khatyrkite (copper dialuminide)
functional: GGA-PBEsol
bulk modulus K: 110 GPa
expt.: bulk modulus 113.4 GPa (4.2 K, ultrasonic pulse-echo)

BiS3Cl3 in P-3, no. 147
functional: r2SCAN meta-GGA
bulk modulus K: 6 GPa

Cd4TeSe3 in Pmm2
functional: r2SCAN+rVV10
bulk modulus K: 51 GPa

Pd2CuGa in I4/mmm, no. 139
functional: r2SCAN meta-GGA
bulk modulus K: 175 GPa

LiF (lithium fluoride) in Pnma, no. 62
functional: r2SCAN meta-GGA
bulk modulus K: 46 GPa
expt.: LiF (Fm-3m): bulk modulus 67 GPa (298 K)

Ni2BeAl in Fm-3m
functional: r2SCAN meta-GGA
bulk modulus K: 182 GPa

Hf5NbC5 in C2/m, no. 12
functional: r2SCAN meta-GGA
bulk modulus K: 227 GPa

FeCu2Al2 in I4/mmm
functional: r2SCAN meta-GGA
bulk modulus K: 133 GPa